{"formula": "CoNi6Pd", "sg": "Pmm2, No. 25", "xc": "DFT (PBEsol)", "enthalpy of formation [eV atom⁻¹]": 0.04}
{"formula": "Ru5Cu2Ni", "sg": "R-3m", "xc": "MACE-MPA-0 (machine-learned potential)", "enthalpy of formation [eV atom⁻¹]": 0.38}
{"formula": "Hg3SeTe2", "sg": "Cm, No. 8", "case": "Cm order", "xc": "DFT (r2SCAN)", "enthalpy of formation [eV atom⁻¹]": -0.20}
{"formula": "BeZnSi2As4", "sg": "P1", "xc": "hybrid DFT (HSE06)", "enthalpy of formation [eV atom⁻¹]": -0.29}
{"formula": "Br4Na2Zn", "sg": "Cmmm, No. 65", "xc": "PET-OMat-S (machine-learned potential)", "enthalpy of formation [eV atom⁻¹]": -1.37}
{"formula": "WSSe", "sg": "Pm", "xc": "r2SCAN+D3(BJ)", "enthalpy of formation [eV atom⁻¹]": -0.79}
{"formula": "Co2Pt2NiAl", "sg": "C2/m", "xc": "DFT (r2SCAN)", "remark": "doubtful: it includes the strain energy of another functional's geometry", "enthalpy of formation [eV atom⁻¹]": -0.32}
{"formula": "Al2B2Fe", "sg": "P4/mbm, No. 127", "xc": "optB86b-vdW", "enthalpy of formation [eV atom⁻¹]": -0.23}
{"formula": "Co5IrNi", "sg": "Cmmm, No. 65", "xc": "hybrid DFT (HSE06)", "remark": "doubtful: it includes the strain energy of another functional's geometry", "enthalpy of formation [eV atom⁻¹]": -0.06}
{"formula": "Ag2PdSe", "sg": "Cmcm, No. 63", "xc": "MACE-MPA-0 (machine-learned potential)", "enthalpy of formation [eV atom⁻¹]": -0.12}
{"formula": "YTi2Al4", "sg": "I4/mmm", "xc": "DFT (r2SCAN)", "enthalpy of formation [eV atom⁻¹]": -0.48}
{"formula": "GeMg3O4", "sg": "R-3m, No. 166", "xc": "DFT (PBEsol)", "enthalpy of formation [eV atom⁻¹]": -2.22}
{"formula": "ZrGeSi2O8", "sg": "Pm", "xc": "MACE-MPA-0 (machine-learned potential)", "enthalpy of formation [eV atom⁻¹]": -2.60}
{"formula": "Mg2AgAlTe4", "sg": "I-42m", "xc": "hybrid DFT (HSE06)", "enthalpy of formation [eV atom⁻¹]": -0.76}
{"formula": "Cr4MgMo", "sg": "F-43m, No. 216", "xc": "DFT (LDA)", "enthalpy of formation [eV atom⁻¹]": 0.15}
{"formula": "ordered MnRu2Si0.5Ge0.5", "sg": "P4/mmm, No. 123", "xc": "hybrid DFT (HSE06)", "enthalpy of formation [eV atom⁻¹]": -0.48}
{"formula": "Ag2HgSSe3Si", "sg": "Cm, No. 8", "xc": "DFT (PBEsol)", "enthalpy of formation [eV atom⁻¹]": -0.26}
{"formula": "TaNbWMo", "sg": "F-43m", "xc": "DFT (PBEsol)", "enthalpy of formation [eV atom⁻¹]": -0.12}
{"formula": "Se5Sn4Zn", "sg": "R-3m, No. 166", "xc": "DFT (r2SCAN)", "enthalpy of formation [eV atom⁻¹]": -0.41}
{"formula": "L10 FePt", "sg": "P4/mmm, No. 123", "xc": "PET-OMat-S (machine-learned potential)", "remark": "not the ground state", "enthalpy of formation [eV atom⁻¹]": -0.23, "expt.": "formation enthalpy -45.9 kJ/mol (give or take 0.02)"}
{"formula": "Al3HgIr4", "sg": "P4/mmm, No. 123", "xc": "DFT (PBEsol)", "enthalpy of formation [eV atom⁻¹]": -0.49}
{"formula": "Ag4BiIn", "sg": "F-43m, No. 216", "xc": "r2SCAN+SOC", "enthalpy of formation [eV atom⁻¹]": 0.07}
{"formula": "RhAgIr6", "sg": "P4/mmm", "xc": "DFT (r2SCAN)", "enthalpy of formation [eV atom⁻¹]": 0.23}
{"formula": "Cd2MgTe3", "sg": "C222, No. 21", "case": "C222 order with 13% unlike pairs", "xc": "PET-MAD-S 1.6 (machine-learned potential)", "enthalpy of formation [eV atom⁻¹]": -0.65}